Calculated properties

At the r2SCAN level, SrSnSi3O9 (P-6c2) shows a calculated least direct gap with spin-orbit coupling of 4.77 eV. According to r2SCAN, BaSrZnWO<sub>6</sub> (F-43m, no. 216) has a calculated least direct gap with spin-orbit coupling of 3.52 eV. Experimentally, BaSrZnWO6 (Fm-3m) has a band gap of 3.5 eV (powder, 295 K, diffuse reflectance). At the r2SCAN level, CaCTeO5 (Pbca) shows a calculated least direct gap with spin-orbit coupling of 4.47 eV. At the r2SCAN level, Ba<sub>4</sub>AlSbO<sub>8</sub> (Cmmm, no. 65) shows a calculated least direct gap with spin-orbit coupling of 3.53 eV.